Calculated properties

HSE06+D3(BJ) run on silicon diselenide (P21/c, No. 14), Pd-on-Si substitution (Pd_Si) (site 2 of 2), substituted fraction x = 1/8 (remark: doubtful: this method may have relaxed the cell to another structure than the given one) finished: theoretical largest spacing between adjacent energy levels near the Fermi level = 1.039 eV, theoretical E_LUMO − E_HOMO = 1.039 eV; vs lab value: undoped SiSe2 (phase not stated): band gap = 2.4 eV
HSE06 hybrid DFT run on W3MoSSe7 (Pm) finished: theoretical largest spacing between adjacent energy levels near the Fermi level = 1.426 eV, theoretical E_LUMO − E_HOMO = 1.426 eV
HLE17 run on Al6As5Sb (R3, No. 146), Te-on-Sb substitution (Te_Sb), substituted fraction x = 1/4 finished: theoretical largest spacing between adjacent energy levels near the Fermi level = 1.886 eV, theoretical E_LUMO − E_HOMO = 0.000 eV
HSE06 hybrid DFT run on β-NOTa, Se-on-Ta substitution (Se_Ta), substituted fraction x = 1/8 finished: theoretical largest spacing between adjacent energy levels near the Fermi level = 1.377 eV, theoretical E_LUMO − E_HOMO = 1.199 eV, net magnetic moment of the simulation cell (spin only) = 1 Bohr magnetons, highest spin magnetic moment among all atomic sites = 0.554 Bohr magnetons; vs lab value: undoped NOTa (P21/c): band gap = 2.5 eV (approximate value)
HSE06 hybrid DFT run on ordered Ga0.625Al0.375As (R3m, No. 160), neutral As on the Ga site (As_Ga) (site 3 of 5), 48-atom supercell finished: theoretical largest spacing between adjacent energy levels near the Fermi level = 0.724 eV, theoretical E_LUMO − E_HOMO = 0.724 eV
HSE06 hybrid DFT run on ordered ZnS0.75Te0.25 (Cm, No. 8) finished: theoretical largest spacing between adjacent energy levels near the Fermi level = 1.868 eV, theoretical E_LUMO − E_HOMO = 1.868 eV
HSE06 hybrid DFT run on GeSb3ScTe7 (P3m1, No. 156), Cl-on-Te substitution (Cl_Te) (site 6 of 7), substituted fraction x = 1/28 finished: theoretical largest spacing between adjacent energy levels near the Fermi level = 0.395 eV, theoretical E_LUMO − E_HOMO = 0.000 eV
DFT-LDA run on ε-indium monoselenide, Ag-on-Se substitution (Ag_Se) (site 1 of 2), substituted fraction x = 1/16 (remark: doubtful) finished: theoretical largest spacing between adjacent energy levels near the Fermi level = 0.516 eV; vs lab value: undoped InSe (P-6m2): band gap = 1.31 eV (4 K, near-band-edge photoluminescence peak)
HSE06 hybrid DFT run on CuSe3TlZr (Cmcm, No. 63), neutral Zr on the Tl site (Zr_Tl), 36-atom supercell finished: theoretical largest spacing between adjacent energy levels near the Fermi level = 0.542 eV, theoretical E_LUMO − E_HOMO = 0.000 eV
HISS run on CrMn2SbO6 (P21/c), neutral Mn vacancy, 40-atom cell (remark: not the ground state; doubtful) finished: theoretical largest spacing between adjacent energy levels near the Fermi level = 2.265 eV
HSE06 hybrid DFT run on calcium pyrotantalate (C2/m, No. 12), Mo-on-Ta substitution (Mo_Ta), substituted fraction x = 1/6 finished: theoretical largest spacing between adjacent energy levels near the Fermi level = 2.723 eV, theoretical E_LUMO − E_HOMO = 2.392 eV, net magnetic moment of the simulation cell (spin only) = 1 Bohr magnetons
SCAN run on ordered LaTa0.5Nb0.5O4 (C2, No. 5) finished: theoretical largest spacing between adjacent energy levels near the Fermi level = 4.136 eV, theoretical E_LUMO − E_HOMO = 4.136 eV
r2SCAN+D3(BJ) run on gallium(III) selenide (C2/m, No. 12) finished: theoretical largest spacing between adjacent energy levels near the Fermi level = 1.591 eV, theoretical E_LUMO − E_HOMO = 1.591 eV; vs lab value: Ga2Se3 (β, Cc): band gap = 2.04 eV (77 K, indirect, electroabsorption)
HSE06 hybrid DFT run on ordered Mg0.5Cd0.5S0.75Se0.25 (Cm, No. 8) finished: theoretical largest spacing between adjacent energy levels near the Fermi level = 2.807 eV, theoretical E_LUMO − E_HOMO = 2.807 eV
HSE06 hybrid DFT run on C2CsCu (P42/mmc, No. 131) finished: theoretical largest spacing between adjacent energy levels near the Fermi level = 2.962 eV, theoretical E_LUMO − E_HOMO = 2.962 eV
HSE06 hybrid DFT run on 2H delafossite silver aluminate, Sb-on-Ag substitution (Sb_Ag), substituted fraction x = 1/8 finished: theoretical largest spacing between adjacent energy levels near the Fermi level = 1.193 eV, theoretical E_LUMO − E_HOMO = 0.000 eV; vs lab value: undoped AgAlO2 (Pna21): band gap = 2.8 eV (powder)
HLE16 run on ordered Cd0.5Hg0.25Zn0.25S (Pm, No. 6), P-on-S substitution (P_S) (next to 3 Cd and 1 Zn), 25% P doping finished: theoretical largest spacing between adjacent energy levels near the Fermi level = 1.337 eV, theoretical E_LUMO − E_HOMO = 0.000 eV
DFT (PBEsol) run on Mg3S2Se5Zn4 (R3m, No. 160), neutral S self-interstitial (S_i), 42-atom supercell finished: theoretical largest spacing between adjacent energy levels near the Fermi level = 1.531 eV, theoretical E_LUMO − E_HOMO = 1.531 eV
WC run on ordered Sc0.6In0.2Ga0.2N (R3m, No. 160), neutral N monovacancy (V_N) (site 4 of 5), 40-atom supercell (remark: doubtful) finished: theoretical largest spacing between adjacent energy levels near the Fermi level = 0.236 eV
DD-r2SCANH run on ordered Sr0.5Ca0.5PbTe2 (P2/m, No. 10) finished: theoretical largest spacing between adjacent energy levels near the Fermi level = 2.368 eV, theoretical E_LUMO − E_HOMO = 2.368 eV
HSE06 hybrid DFT run on Sb2SnTe4 (R-3m, No. 166), Pd-on-Sb substitution (Pd_Sb), substituted fraction x = 1/8 finished: theoretical largest spacing between adjacent energy levels near the Fermi level = 0.263 eV, theoretical E_LUMO − E_HOMO = 0.000 eV
HSE06 hybrid DFT run on cubic CaSiO3 perovskite (Pm-3m), Pd substituting for Ca, 25% Pd (remark: doubtful: the cells may differ in a second way, such as a distortion that only some of them made, so their differences needn't come from the stated change) finished: theoretical largest spacing between adjacent energy levels near the Fermi level = 2.750 eV, theoretical E_LUMO − E_HOMO = 2.750 eV
HSE06 hybrid DFT run on CuKS (Pnma, No. 62), Pb-on-Cu substitution (Pb_Cu), substituted fraction x = 1/8 finished: theoretical largest spacing between adjacent energy levels near the Fermi level = 1.149 eV, theoretical E_LUMO − E_HOMO = 0.804 eV, net magnetic moment of the simulation cell (spin only) = 1 Bohr magnetons, highest spin magnetic moment among all atomic sites = 0.198 Bohr magnetons
HSE06 hybrid DFT run on Ga5AlN6 (Pm) finished: theoretical largest spacing between adjacent energy levels near the Fermi level = 3.392 eV, theoretical E_LUMO − E_HOMO = 3.392 eV
HSE06+D3(BJ) run on Hf2S10Sn2Zr (Cm, No. 8) finished: theoretical largest spacing between adjacent energy levels near the Fermi level = 1.323 eV, theoretical E_LUMO − E_HOMO = 1.323 eV
sX-LDA run on ilmenite-type lithium niobate (R-3, No. 148) finished: theoretical largest spacing between adjacent energy levels near the Fermi level = 5.434 eV, theoretical E_LUMO − E_HOMO = 5.434 eV; vs lab value: LiNbO3 (R3c): optical gap = 3.79 eV
r2SCAN meta-GGA run on Al4Ga4NP7 (Cm, No. 8) finished: theoretical largest spacing between adjacent energy levels near the Fermi level = 0.586 eV, theoretical E_LUMO − E_HOMO = 0.586 eV
revM06 run on molybdenum trioxide (Pnna, No. 52), N-on-O substitution (N_O) (next to 1 Mo), substituted fraction x = 1/24 finished: theoretical largest spacing between adjacent energy levels near the Fermi level = 3.515 eV, theoretical E_LUMO − E_HOMO = 3.515 eV, net magnetic moment of the simulation cell (spin only) = 1 Bohr magnetons, highest spin magnetic moment among all atomic sites = 0.571 Bohr magnetons; vs lab value: undoped MoO3 (orthorhombic layer structure, Pbnm, Pnma): band gap = 3.05 eV (298 K)
r2SCAN+rVV10 run on HfTi2GeO8 (Pm), neutral O vacancy (site 7 of 8), 24-atom cell finished: theoretical largest spacing between adjacent energy levels near the Fermi level = 2.800 eV, theoretical E_LUMO − E_HOMO = 0.746 eV
DFT (PBEsol) run on 4H-germanium carbide finished: theoretical largest spacing between adjacent energy levels near the Fermi level = 2.046 eV, theoretical E_LUMO − E_HOMO = 2.046 eV
r2SCAN meta-GGA run on ordered InP0.5As0.25Sb0.25 (P-4m2, No. 115) finished: theoretical largest spacing between adjacent energy levels near the Fermi level = 0.218 eV, theoretical E_LUMO − E_HOMO = 0.218 eV
AK13 run on Bi6MoO12 (R-3, No. 148), S-on-O substitution (S_O) (next to 2 Bi), 8.33% S doping finished: theoretical largest spacing between adjacent energy levels near the Fermi level = 2.286 eV, theoretical E_LUMO − E_HOMO = 2.286 eV